{"formula": "TaNbC", "sg": "P3m1", "case": "+3% biaxial strain in the (11-20) plane", "xc": "DFT-PBEsol", "remark": "doubtful", "average v_F [10⁵ m/s]": 2.680}
{"formula": "CoNiCuAl3", "sg": "Amm2", "case": "+1.5% shear strain between [100] and [001]", "xc": "PET-MAD-S 1.6 (machine-learned potential)", "E_strain [meV per atom]": 1.081, "τ_shear [GPa]": 1.925}
{"formula": "InAlN2", "sg": "P-6m2", "case": "at 16 GPa", "xc": "HSE06@PBE", "calculated smallest valence-to-conduction band gap at the same k-point [eV]": 2.954, "lab value": "Al0.5In0.5N (alloy, wurtzite, P63mc): optical gap = 2.56 eV (film, sputtered on sapphire, degenerate n-type 10^20-10^21 cm-3, Burstein-Moss shifted)"}
{"formula": "Ta2WMo2", "sg": "Fmmm", "case": "+3% biaxial strain in the (001) plane", "xc": "PET-OMat-S (machine-learned potential)", "volume [Å3/atom]": 17.3}
{"formula": "wurtzite AlSb", "case": "-3% biaxial strain in the (0001) plane", "xc": "DFT-PBEsol", "electron effective mass m* [mₑ]": 0.28, "lab value": "unstrained AlSb (zincblende, F-43m): electron mass = 0.39 m_e"}
{"formula": "ReSeTe", "sg": "P-6m2", "xc": "PBE+D3(BJ)", "volumetric mass density [g/cm³]": 10.07, "average nearest-neighbor distance [Å]": 2.614, "unit-cell parameter a [Å]": 3.396, "c-axis lattice parameter [Å]": 12.97, "mean bond length between the Re site and its 6 nearest neighbours [Å]": 2.614}
{"formula": "wurtzite BeSe", "case": "-3% biaxial strain in the (0001) plane", "xc": "GFN1-xTB (tight binding)", "volume [Å3/atom]": 16.2}
{"formula": "tetragonal LiInO2", "case": "+3.6% biaxial strain in the (001) plane, other dimensions held", "xc": "DFT (LDA)", "calculated bandgap energy [eV]": 1.81, "lab value": "LiInO2 (I41/amd): optical gap = 4.0 eV (from a Tauc plot, at an unstated temperature, by diffuse reflectance, on a powder)"}
{"formula": "CoAs", "sg": "Cmc21", "xc": "DFT-r2SCAN", "remark": "doubtful: it includes the strain energy of another functional's geometry", "formation energy [eV per atom]": -0.20, "lab value": "CoAs (CoP type, Pnma): formation enthalpy = -13.6 kcal/mol, or -0.295 eV/atom (298 K)"}
{"formula": "CdBeSSe", "sg": "Pmm2", "xc": "DFT (LDA)", "electron effective mass m* [mₑ]": 0.17}
{"formula": "GeSi7", "sg": "Amm2", "case": "-1% biaxial strain in the (100) plane", "xc": "DFT-PBEsol", "unit-cell parameter a [Å]": 3.893, "b [Å]": 7.659, "c-axis lattice parameter [Å]": 10.81, "volumetric mass density [g/cm³]": 2.773, "average nearest-neighbor distance [Å]": 2.344, "minimum first-shell coordination distance d_min of Si [Å]": 2.333}
{"formula": "InGaAs2", "sg": "P3m1", "xc": "PET-MAD-S 1.6 (machine-learned potential)", "volume [Å3/atom]": 25.7}
{"formula": "ZnCl2", "sg": "R-3m", "xc": "GW (G₀W₀@PBEsol)", "calculated bandgap energy [eV]": 6.21}
{"formula": "W3MoS2Te6", "sg": "Pm", "case": "at 2 GPa", "xc": "PBE+D3(BJ)", "unit-cell parameter a [Å]": 6.221, "b [Å]": 3.352, "c-axis lattice parameter [Å]": 12.76, "volumetric mass density [g/cm³]": 9.229, "average nearest-neighbor distance [Å]": 2.577, "minimum first-shell coordination distance d_min of S [Å]": 2.384}
{"formula": "2H-GaAs", "case": "-2.25% uniaxial strain along [11-20], other dimensions held", "xc": "HSE06@PBE", "calculated smallest valence-to-conduction band gap at the same k-point [eV]": 1.428, "lab value": "unstrained GaAs (sphalerite, F-43m): band gap = 1.43 eV (at Γ)"}
{"formula": "KPt2S3", "sg": "R-3m", "xc": "HSE06@PBE", "calculated smallest valence-to-conduction band gap at the same k-point [eV]": 2.118}
{"formula": "Li6TaNbO16", "sg": "C2", "xc": "SevenNet-l3i5 (machine-learned potential)", "formation energy [eV per atom]": -1.35}
{"formula": "In5GaSe6", "case": "sheet, -1.5% biaxial strain in its plane", "xc": "DFT-PBEsol", "remark": "doubtful", "ionization energy [eV]": 6.05}
{"formula": "Pb2ZrTiO6", "sg": "Pmm2", "case": "+1% biaxial strain in the (001) plane", "xc": "HSE03", "calculated bandgap energy [eV]": 3.37}
{"formula": "SnWS3Se", "sg": "P3m1", "case": "+1% biaxial strain in the (0001) plane", "xc": "r²SCAN+D3(BJ)", "E_strain [meV per atom]": 2.892, "mean in-plane normal stress in the tension-positive convention [GPa]": 2.321}
{"formula": "AlBN2", "sg": "P-6m2", "case": "at 0.5 GPa", "xc": "MACE-MPA-0+D3(BJ) (machine-learned potential)", "volume [Å3/atom]": 11.2}
{"formula": "Li2MoO4", "sg": "Fd-3m", "xc": "DFT-PBE", "Hill-averaged Poisson ratio": 0.266, "longitudinal sound speed in the polycrystalline material [km/s]": 5.523, "polycrystalline transverse sound velocity [km/s]": 3.121, "Debye characteristic temperature from elastic data [K]": 463.0}
{"formula": "WMoCo6", "sg": "P-6m2", "xc": "AM05", "electronic density of states near the Fermi level (within about 0.2 eV) [states/eV per atom]": 0.827, "spin polarization P close to the Fermi level [%]": -3.79, "largest local magnetic moment (spin contribution) [Bohr magnetons]": 0.316}
{"formula": "In3NPAs", "sg": "P3m1", "case": "-0.75% uniaxial strain along [0001]", "xc": "PBE+D3(BJ)", "electronic density of states near the Fermi level (within about 0.2 eV) [states/eV per atom]": 0.119, "E_strain [meV per atom]": 0.428, "uniaxial stress (tension positive) [GPa]": -0.827}